Simulation summary

According to DFT (PBEsol), Fe2PtNi9 [Cmmm, orthorhombic] has a unit-cell edge length a of 5.003 angstrom, a lattice parameter b of 15.00 angstrom and a unit-cell parameter c of 3.508 angstrom.
Experimentally, GeS (Pnma) has an electron affinity of 4.11 eV (photoemission ionisation energy minus band gap). At the r2SCAN meta-GGA level, a 2D slab of orthorhombic GeS (4-layer stack) shows an EA of 3.6 eV.